First-principles data

We ran LDA+SOC on trigonal InGaSbCl (space group #156) and found that its calculated band gap E_g is 0.00 eV.

As measured, CdIn2S4 (Fd-3m) has a band gap of 2.35 eV (single crystal, room-temperature optical absorption). We ran PBE on spinel cadmium thioindate and found that its calculated band gap E_g is 1.39 eV.

We ran revPBE on a 2D sheet of HfZrNbSe₆ (-0.75% biaxial strain in its plane) and found that its calculated band gap E_g is 0.00 eV.

When monoclinic SnPbSeTe (space group #11) (+2.4% biaxial strain in the (100) plane) is calculated with HSE06 (remark: doubtful: the step to a band edge, which was taken from another method's bands, may not hold here), the calculated band gap E_g is 0.39 eV.

As measured, unstrained NbN (phase not stated) has a band gap of 0 eV (a metal, no gap). When WC-type niobium(III) nitride (-0.8% biaxial strain in the (10-10) plane) is calculated with LDA, the calculated band gap E_g is 0.00 eV.

When trigonal Pt₂Al₃ (space group #164) (at 4 GPa) is calculated with revTPSS, the calculated band gap E_g is 0.00 eV.

We ran LAK on tetragonal Sr₂IrVO₆ (space group #87) (+3% biaxial strain in the (110) plane) and found that its calculated band gap E_g is 0.48 eV.

Experimentally, unstrained SiO2 (quartz, P3121) has a band gap of 9.0 eV (approximate). We ran HSE06+D3(BJ) on low quartz (silicon(IV) oxide) (+1.5% biaxial strain in the (0001) plane) and found that its calculated band gap E_g is 7.35 eV.